DFT results

Al<sub>2</sub>InN<sub>3</sub> in Cmc2<sub>1</sub> was studied in DFT-PBE, where its density equals 4.796 g/cm³, its mean distance to the nearest neighbour equals 1.951 Å, its lattice constant a equals 9.834 Å, its lattice constant b equals 5.655 Å, its lattice constant c equals 5.249 Å and its mean distance from In to its 4 nearest neighbours equals 2.188 Å.

Within optB88-vdW, a sheet of Hf<sub>2</sub>Se<sub>3</sub>Te<sub>3</sub>Zr in Cm (1 layer thick) is found to have an energy of formation of -1.1 eV per atom.

Within DFT-PBEsol, the (001) surface plane of B<sub>12</sub>Zr in Fm-3m (3.7 Å thin film) is found to have a surface energy of 3.9 J/m².

Within SevenNet-l3i5 (machine-learned potential), OSeZn<sub>2</sub> in Cmmm is found to have a volume of 18 Å³ per atom.

The (100) surface of LaNiBN in P4/nmm (5.6 Å film) was studied in DFT-PBE, where its mean distance to the nearest neighbour equals 1.840 Å, its distance between the film's outermost nuclei equals 3.663 Å and its shortest distance between two atoms equals 1.373 Å.

Within DFT (LDA), a neutral lanthanum monovacancy in Cu<sub>2</sub>Ge<sub>2</sub>La in I4/mmm (cell size N<sub>atoms</sub> = 25) is found to have a density of states within about 0.4 eV of the Fermi level of 0.348 states/eV per atom.

A sheet of ordered W<sub>0.8</sub>Mo<sub>0.2</sub>S<sub>2</sub> in Cm (1 layer thick) was studied in PBE+D3(BJ), where its cleavage energy equals 0.5 J/m².

Within SevenNet-0 (machine-learned potential), CsRbLiInCl6 in R3m is found to have a highest zone-centre vibration of the computed cell of 289.5 cm⁻¹ and an energy of mixing from Cs2LiInCl6 and Rb2LiInCl6 in the R-3m structure of 1.183 meV/atom.

Within DFT-PBE, a neutral boron monovacancy (site 1 of 2) in B<sub>4</sub>GeLi in Pmmm (cell size N<sub>atoms</sub> = 24) is found to have a density of states within about 0.4 eV of the Fermi level of 0.203 states/eV per atom.

In substituting for Cd in Cd2SnO4 in Pbam (1 in 8) was studied in DFT-PBEsol, where its calculated gap between filled and empty levels equals 0.000 eV.

The (11-20) surface of Cd5S4Se in R3m (6.2 Å film) was studied in DFT-PBEsol, where its ionization potential equals 5.8 eV.

Within PBE0@PBE, Al2BN3 in Cmc21 is found to have a calculated band gap of 6.7 eV.

The (010) surface plane of BiIS in Pnma (6.2 Å thin film) was studied in HSE06@PBE, where its calculated band gap equals 2.4 eV. Experimentally, bulk BiIS (Pnma) has a band gap of 1.59 eV.

Within DFT-PBEsol, a (110) film of Al<sub>2</sub>NiRu (roughly 10 Å in thickness, outermost Al sites occupied by Co) is found to have a mean distance to the nearest neighbour of 2.443 Å, a height between the outermost atoms of 8.246 Å and a distance from a replaced site to the nearest atom of the rest of the film of 2.418 Å.

The (101) surface plane of Ce<sub>2</sub>O<sub>2</sub>Te in I4/mmm (3.9 Å thin film) was studied in PBE+D3(BJ), where its work function equals 1.9 eV.

Within DFT-PBEsol, the (11-20) surface of IrCu in P-6m2 (8.0 Å film) is found to have a mean distance to the nearest neighbour of 2.525 Å, a distance between the film's outermost nuclei of 6.414 Å and a shortest distance between two atoms of 2.510 Å.

The (110) surface plane of Si<sub>4</sub>TaTi in F222 (8.3 Å thin film) was studied in DFT-PBEsol, where its mean distance to the nearest neighbour equals 2.508 Å, its distance between the film's outermost nuclei equals 7.223 Å and its shortest distance between two atoms equals 2.475 Å.

Within PET-OMat-S (machine-learned potential), B<sub>4</sub>NbZr in Immm is found to have a transverse speed of sound in a polycrystal of 5.834 km/s and an elastic Debye temperature of 892.8 K.

Within DFT-PBE, the (11-20) surface plane of ordered Ga<sub>0.5</sub>Al<sub>0.5</sub>P in P3m1 (7.8 Å thin film) is found to have a surface energy of 0.7 J/m².

Within DFT-PBEsol, the (010) surface plane of B27 SiTi (5.4 Å thin film) is found to have a mean distance to the nearest neighbour of 2.432 Å, a distance between the film's outermost nuclei of 3.858 Å and a shortest distance between two atoms of 2.362 Å.

A (110) film of HfNiSi (about 10 Å thick (on the ordered crystal's own axes)) was studied in RPBE, where its work function equals 3.9 eV.

The (11-20) surface plane of Ag<sub>2</sub>Th in P6/mmm (9.6 Å thin film) was studied in DFT-PBEsol, where its surface energy equals 1.5 J/m².

Within DFT-PBEsol, the (010) surface of Ni3Sn3Bi in Cm (4.1 Å film) is found to have a surface energy of 1.0 J/m².

Within DFT-PBE, an indium dopant on a cadmium site (site 1 of 2) in Cd<sub>2</sub>S<sub>3</sub>Zn in P3m1 (sublattice concentration 1/8) is found to have a substitution energy of 0.9 eV.

Within DFT-PBE, the (010) surface plane of H-BLaO<sub>3</sub> (10.3 Å thin film) is found to have a calculated smallest direct gap of 3.653 eV.

The (11-20) surface of InGaAlAs3 in P3m1 (10.3 Å film) was studied in PET-OMat-S (machine-learned potential), where its surface energy equals 0.5 J/m².

Within DFT-PBE, the (0001) surface plane of hexagonal diamond Si in P6<sub>3</sub>/mmc (9.5 Å thick hydrogen-passivated film) is found to have an ionization potential of 4.6 eV.

Within DFT-PBEsol, a neutral aluminum monovacancy in AlO<sub>4</sub>ScZn in R3m (28-atom simulation cell, with respect to the elemental phases) is found to have a defect formation energy of 11.4 eV.

A nanosheet of CdTeMoO₆ in P-42₁m (1 layer) was studied in WC, where its calculated band gap equals 3.2 eV. In experiments on bulk CdTeMoO6 (tetragonal, P-421m), the band gap is 3.59 eV.

Within DFT-PBEsol, the (10-10) surface plane of HfN in P6<sub>3</sub>/mmc (10.8 Å thin film) is found to have a work function of 3.8 eV. When HfN (Fm-3m) is measured, the work function is 3.7 eV.

Within DFT-PBEsol, the (11-20) surface plane of As<sub>2</sub>CCa<sub>2</sub>Y<sub>2</sub> in P-6m2 (10.4 Å thin film) is found to have a surface energy of 0.8 J/m².

Within DFT-PBEsol, a tungsten dopant on a niobium site in orthorhombic perovskite KNbO<sub>3</sub> (biaxial ε<sub>∥</sub> = -1% on (100), 25% W) (remark: doubtful) is found to have a net spin moment of the cell of 0.246 μB and a largest spin moment on one atom of 0.067 μB.